Relaxed structures from a DFT study of β-Ga2O3 (C2/m) with Hf on 4.17% of the Ga sites (1.6×10²¹ cm⁻³); periodic array of neutral dopants, site beside 6 O, at the undoped r2SCAN lattice

They can include metastable forms, forms that only their symmetry keeps from distorting, and reference structures, such as a clean host or a free molecule. Many lattices were held, and may come from another functional.

A doped cell (23 Ga, 1 Hf and 36 O atoms), relaxed in r2SCAN on the undoped crystal's lattice:
60
Lattice="4.7396 4.5596 5.6432 -4.7396 4.5596 -5.6432 -7.5168 4.5596 5.6385" pbc="T T T"
Ga -3.984 4.506 -3.955
O -3.536 4.572 -2.177
Ga -6.837 7.599 -1.634
O -5.794 6.096 -1.369
Ga -3.913 6.056 -0.947
O -2.004 3.04 -0.327
O -2.014 6.062 -0.313
O -8.172 7.599 -0.345
O -10.23 9.127 0.321
O -4.086 4.549 0.375
O -4.09 7.599 0.402
Ga -8.36 6.073 1.032
Ga -8.36 9.125 1.032
Ga -2.204 1.513 1.061
Ga -2.204 4.566 1.061
Ga -2.199 7.599 1.083
O -0.256 1.489 1.406
O -0.256 4.59 1.406
O -6.459 6.065 1.386
O -0.289 7.599 1.388
O -6.459 9.133 1.386
Ga -5.47 7.599 1.646
Hf 0.848 3.04 1.713
Ga -5.43 4.563 1.665
Ga 0.756 6.134 1.688
O -2.49 3.04 2.214
O -2.541 6.07 2.224
O -8.746 7.599 2.19
O -2.541 9.129 2.224
O -8.807 10.679 2.177
O -4.915 4.54 3.419
O -4.925 7.599 3.387
O -4.915 10.659 3.419
O 1.204 6.067 3.467
O 1.272 3.04 3.59
Ga -2.049 6.071 3.988
Ga -8.225 7.599 3.952
Ga -2.049 9.127 3.988
Ga -8.247 10.639 3.954
O -7.216 6.074 4.236
O -7.216 9.125 4.236
O -7.233 12.159 4.223
O -1.055 4.543 4.274
O -1.06 7.599 4.278
Ga -5.28 6.067 4.514
Ga -5.28 9.132 4.514
Ga 0.844 7.599 4.609
Ga -5.327 12.159 4.585
Ga 0.826 4.583 4.696
O 2.726 4.577 5.33
O -3.4 6.068 5.276
O -3.4 9.131 5.276
O -5.404 7.599 5.862
O 0.654 6.09 6.018
O -5.49 10.632 5.965
Ga -3.529 7.599 6.621
O -1.68 7.599 7.026
Ga -0.69 6.076 7.308
O -4.068 9.079 7.82
Ga -3.508 9.12 9.597
